NaAuRe2O8 (I-4)
functional: hybrid DFT (HSE06)
calculated VBM–CBM gap: 2.6 eV

wurtzite Si0.5Ge0.5 (#186), +2.4% (0001) biaxial strain
functional: DFT (r2SCAN)
calculated VBM–CBM gap: 0.3 eV
expt.: Si0.5Ge0.5 (alloy, amorphous): optical gap = 1.45 eV (film, hydrogenated a-Si,Ge:H, about 50 at.% Ge, glow discharge, Tauc plot)

Ga5AlP6 (#8), ε_[010] = -1%, uniaxial
functional: HSE06@PBE
calculated VBM–CBM gap: 2.3 eV

BeBr2 (Ibam), -1.5% uniaxial strain along [001]
functional: PBE+D3(BJ)
calculated VBM–CBM gap: 5.4 eV

GeSi2O6 (#21)
functional: BLYP
calculated VBM–CBM gap: 4.3 eV

In2GaSb3 (#44), ε_[100] = +3.6%, uniaxial
functional: hybrid DFT (HSE06)
calculated VBM–CBM gap: 0.3 eV

Mg2STe (P3m1)
functional: hybrid DFT (HSE06)
calculated VBM–CBM gap: 2.4 eV

Nb2CN (#156)
functional: DFT (r2SCAN)
calculated VBM–CBM gap: 0.0 eV

C15 ZrV2, -0.5% (110) biaxial strain
functional: SCAN
calculated VBM–CBM gap: 0.0 eV
expt.: unstrained ZrV2 (Fd-3m): band gap = 0 eV (a metal, no gap)

NaCrSe2 (#166)
functional: hybrid DFT (HSE06)
calculated VBM–CBM gap: 1.5 eV

Bi2Te3 (#166), -0.75% (0001) biaxial strain
functional: HSE06@PBE
calculated VBM–CBM gap: 0.6 eV
expt.: unstrained Bi2Te3 (rhombohedral tetradymite, R-3m): band gap = 0.13 eV (earlier experiments)

VSe2 (#164), +2.25% (0001) biaxial strain
functional: r²SCAN+rVV10
calculated VBM–CBM gap: 0.0 eV

HfMoO5 (#107)
functional: HSE06@PBE
calculated VBM–CBM gap: 2.7 eV

CeNi2Si2 (#139), cell parameters taken from CeNi2As2
functional: DFT-PBEsol
calculated VBM–CBM gap: 0.0 eV
expt.: unstrained CeNi2Si2 (I4/mmm): band gap = 0 eV (a metal, no gap)

ordered In0.75Al0.25Sb (#25), +0.75% (100) biaxial strain
functional: revTPSS
calculated VBM–CBM gap: 0.3 eV

W3MoO12 (Amm2)
functional: DFT-PBE
calculated VBM–CBM gap: 0.4 eV

ordered W0.5Mo0.5N (#187), P-6m2 atomic arrangement with 6% mixed pairs
functional: SCAN
calculated VBM–CBM gap: 0.0 eV

Li2TiMoO6 (#146), -3% (11-20) biaxial strain
functional: DFT-PBE
calculated VBM–CBM gap: 2.6 eV

Sr4RhSbO8 (#12), ε_[010] = +0.75%, uniaxial
functional: r²SCAN+D3(BJ)
calculated VBM–CBM gap: 0.3 eV

Pb4Cd4S7Se (Cm)
functional: DFT (LDA)
calculated VBM–CBM gap: 1.2 eV

ordered Hf0.5Zr0.5O2 (#115)
functional: hybrid DFT (HSE06)
calculated VBM–CBM gap: 6.0 eV

HfS2 (#14)
functional: DFT-PBE
calculated VBM–CBM gap: 0.8 eV
expt.: HfS2 (P-3m1): band gap = 1.9 eV

alpha-PbO (#129)
functional: rev-vdW-DF2
calculated VBM–CBM gap: 1.3 eV
expt.: band gap = 1.9 eV (tetragonal, indirect)

CuCrAsI (#160), +2% (0001) biaxial strain
functional: DFT-PBE
calculated VBM–CBM gap: 0.0 eV